In experiments on LiKSO4 (P63), the volume is 14.12 Å³/atom (diffraction).
Task: estimate the r2SCAN+D4 result for LiKSO₄ (I-4).
Answer: mean atomic volume 15.6 Å³/atom

Q: What does PET-OMat-S (machine-learned potential) give for Y2Sc2InN5 (Immm)?
A: The mean atomic volume is 13.2 Å³/atom.